r²SCAN gives Pb$_\text{Ga}$ in full-Heusler Co$_2$ZrGa (substituted fraction x = 1/8) an electronic density of states near the Fermi level (within about 0.4 eV) of 0.471 states/eV per atom, a spin polarization around the Fermi energy of 37.13 %, a total magnetization of the cell of 9.162 Bohr magnetons and a largest local magnetic moment (spin contribution) of 0.926 Bohr magnetons.
RPBE predicts that copper (Fm$\bar{3}$m, no. 225) (remark: doubtful) has an electronic density of states near the Fermi level (within about 0.4 eV) of 0.284 states/eV per atom.
PW91 predicts that a sheet of CuO has an electronic density of states near the Fermi level (within about 0.4 eV) of 0.450 states/eV per atom.
LDA gives a neutral Nb-on-Ti antisite in TiNbAlC (P-3m1) (32-atom cell) an electronic density of states near the Fermi level (within about 0.4 eV) of 0.340 states/eV per atom.
r²SCAN gives H$_\text{i}$ (q = 0) in θ-tantalum mononitride (P$\bar{6}$m2, no. 187) (supercell of 36 atoms) an electronic density of states near the Fermi level (within about 0.4 eV) of 0.073 states/eV per atom.
PBE+D3(BJ) predicts that Cl$_\text{S}$ (site 3 of 5) in Mo3 S5 Se3 Ta1 (Pm, no. 6) (Cl doping level: 10%) (remark: doubtful) has an electronic density of states near the Fermi level (within about 0.4 eV) of 0.150 states/eV per atom.
rev-vdW-DF2 predicts that TaWS3Te (P3m1) has an electronic density of states near the Fermi level (within about 0.4 eV) of 0.447 states/eV per atom.
PBE gives N$_\text{C}$ (next to 3 Si and 1 W) in C2 Si1 W1 (P3m1, no. 156) (substituted fraction x = 1/16) an electronic density of states near the Fermi level (within about 0.4 eV) of 0.328 states/eV per atom.
PBE predicts that Ni$_\text{Mn}$ (q = 0) in Fe1 Mn1 Ni1 (I4mm, no. 107) (supercell of 54 atoms) has an electronic density of states near the Fermi level (within about 0.4 eV) of 1.147 states/eV per atom, a spin polarization around the Fermi energy of 3.03 % and a largest local magnetic moment (spin contribution) of 2.615 Bohr magnetons.
SCAN predicts that Pb1 Si1 Sn2 (Pmm2, no. 25) has an electronic density of states near the Fermi level (within about 0.4 eV) of 0.145 states/eV per atom.
PBE+U gives Cu1 Na2 S4 Ti1 (P$\bar{6}$m2, no. 187) an electronic density of states near the Fermi level (within about 0.4 eV) of 0.543 states/eV per atom.
PW91 predicts that Ni6AlSi (P4/mmm) (remark: doubtful) has an electronic density of states near the Fermi level (within about 0.4 eV) of 0.698 states/eV per atom.
r²SCAN predicts that Ge$_\text{Ru}$ in C4 Nb3 Ru2 Ta3 (P$\bar{3}$m1, no. 164) (Ge doping level: 16.7%) has an electronic density of states near the Fermi level (within about 0.4 eV) of 0.470 states/eV per atom.
MS2 gives N$_\text{S}$ (site 2 of 3) in Pt2 S3 Te1 (P3m1, no. 156) (substituted fraction x = 1/12) an electronic density of states near the Fermi level (within about 0.4 eV) of 0.227 states/eV per atom.
PBEsol predicts that Mo1 Si6 Ta1 W1 (Fmm2, no. 42) (remark: doubtful: the average over energy may be far from the value at the Fermi level itself, and can even change the other way) has an electronic density of states near the Fermi level (within about 0.4 eV) of 0.256 states/eV per atom.
WC predicts that O$_\text{N}$ (site 4 of 4) in Hf3 N4 Zr3 (Cm, no. 8) (O doping level: 25%) has an electronic density of states near the Fermi level (within about 0.4 eV) of 0.454 states/eV per atom.
PBE gives C1 N2 Zr3 (Immm, no. 71) an electronic density of states near the Fermi level (within about 0.4 eV) of 0.285 states/eV per atom, a directionally averaged bare plasma frequency of 6.678 eV, a (ρλ)_avg over directions of 9.562 10⁻¹⁶ Ω m² and a ΔE$_{mix}$ vs. Fm$\bar{3}$m ZrN and Fm$\bar{3}$m ZrC of -42.70 meV atom⁻¹.
r2SCAN+rVV10 gives S2 Te2 W1 Zr1 (P$\bar{6}$m2, no. 187) an electronic density of states near the Fermi level (within about 0.4 eV) of 0.501 states/eV per atom.
WC predicts that V$_\text{Ge}$ (q = 0) in niobium digermanide (P3$_2$12, no. 153) (supercell of 27 atoms) has an electronic density of states near the Fermi level (within about 0.4 eV) of 0.384 states/eV per atom.
PBE gives Fe2 Ni3 Pd1 Ru2 (P4mm, no. 99) an electronic density of states near the Fermi level (within about 0.4 eV) of 1.255 states/eV per atom, a spin polarization around the Fermi energy of -20.32 % and a largest local magnetic moment (spin contribution) of 2.871 Bohr magnetons.
PBEsol gives Zn$_\text{Au}$ in Au1 In1 Sn2 (P$\bar{6}$m2, no. 187) (Zn doping level: 25%) (remark: doubtful) an electronic density of states near the Fermi level (within about 0.4 eV) of 0.517 states/eV per atom.
LDA predicts that Cu1 O2 Zn1 (P$\bar{4}$m2, no. 115) (ε$_{biaxial}$ = +1%, strain plane (001)) has an electronic density of states near the Fermi level (within about 0.4 eV) of 0.588 states/eV per atom.
PBEsol gives CuMnSb (I-4m2) an electronic density of states near the Fermi level (within about 0.4 eV) of 0.432 states/eV per atom and a largest local magnetic moment (spin contribution) of 3.779 Bohr magnetons. In experiments on CuMnSb (cubic half-Heusler, F-43m), the ordered moment is 3.9 μB (for Mn).
PBE predicts that C$_\text{i}$ (q = 0) in C2 Mo1 Si1 (P3m1, no. 156) (supercell of 32 atoms) has an electronic density of states near the Fermi level (within about 0.4 eV) of 0.353 states/eV per atom.